crystal  space group  system  theory  remark  result  experimental value
IrCo14Ni  P4/mmm  Au substituting for Co (site 5 of 5), 1 in 28  MACE-MPA-0 (machine-learned potential)  -  substitutional energy 0.9 eV  -
In5Ga3Te2Se4S2  No. 6  -  rev-vdW-DF2  -  electron effective mass m* 0.08 m0  -
2H-CuAlO2  No. 194  point defect Te_{Cu}, 1 of 8 replaced  WC  doubtful: it includes the strain energy of another functional's geometry  substitutional energy 0.3 eV  -
ordered Mg0.75Cd0.25Te  No. 115  point defect I_{Te} (next to 2 Cd and 2 Mg), 1 of 16 replaced  DFT-HSE06  -  computed max. energy gap near E_F 2.453 eV; computed energy gap between occupied and unoccupied states 0.000 eV  Mg0.75Cd0.25Te (alloy, F-43m): band gap = 2.8 eV (film)